| Compound | Symmetry | Theory | Remark | Formation energy [eV atom⁻¹] | observed |
|---|---|---|---|---|---|
| SiGe | #119 | PET-OMat-S (machine-learned potential) | - | 0.35 | - |
| Ni<sub>6</sub>SiTe<sub>2</sub> | #107 | r2SCAN+rVV10 | doubtful: it includes the strain energy of another functional's geometry | -0.27 | - |
| KTe<sub>2</sub>Se<sub>6</sub> | #166 | DFT (LDA) | - | 0.02 | - |
| Ru2IrCuAl2 | P4/mmm | SevenNet-0 (machine-learned potential) | - | -0.37 | - |
| AlCuNiTi | #99 | PET-OMat-S (machine-learned potential) | - | -0.36 | - |
| Ta<sub>2</sub>ZrGe<sub>2</sub>Si<sub>4</sub> | #5 | DFT-PBE | - | -0.44 | - |
| W<sub>4</sub>Ta | #166 | SCAN | doubtful: it includes the strain energy of another functional's geometry | -0.05 | - |
| Ta<sub>2</sub>GeSi<sub>3</sub> | #5 | SevenNet-0 (machine-learned potential) | - | -0.40 | - |
| TiNiTl | P-62m | DFT (LDA) | doubtful: it includes the strain energy of another functional's geometry | -0.10 | - |
| In4Sb3As | P-43m | DFT-PBE | - | -0.14 | - |
| cesium lead bromide | #38 | PBE+D3(BJ) | doubtful: it includes the strain energy of another functional's geometry | -1.52 | - |
| NbTaTiN<sub>3</sub> | #12 | DFT-PBEsol | doubtful: it includes the strain energy of another functional's geometry | -1.44 | - |
| AlSn | #194 | DFT-PBEsol | - | 0.31 | - |
| Ti<sub>4</sub>HCl | #10 | DFT-PBE | - | -0.27 | - |
| PbZrO3 | Pnma | DFT-PBE | doubtful: it includes the strain energy of another functional's geometry | -2.49 | - |
| WMoP2I2 | P-6m2, hexagonal | DFT-PBE | doubtful: it includes the strain energy of another functional's geometry | 0.36 | - |
| Na<sub>5</sub>In<sub>3</sub>O<sub>4</sub> | #12 | MACE-MPA-0 (machine-learned potential) | - | -0.97 | - |
| Pb2HfNbO6 | Pmm2 | DFT-PBE | - | -2.28 | - |
| nickel orthotellurate | #146 | DFT (LDA) | doubtful: it includes the strain energy of another functional's geometry | -1.09 | formation enthalpy = -1265 kJ/mol, or -1.311 eV/atom (powder, 298 K, transpiration vapour pressure) |
| In2GaAlN4 | Cm, monoclinic | DFT-PBE | - | -0.34 | - |
| Sn5Zn2O7 | C2/m | WC | doubtful: it includes the strain energy of another functional's geometry | -1.25 | - |
| NbZrSr<sub>2</sub>O<sub>6</sub> | #123 | DFT-PBE | doubtful: it includes the strain energy of another functional's geometry | -2.99 | - |
| CaPdCoSb2 | P-4m2 | optB88-vdW | doubtful: it includes the strain energy of another functional's geometry | -0.36 | - |
| GaB2N2Sb | P3m1 | PET-OMat-S (machine-learned potential) | - | 0.32 | - |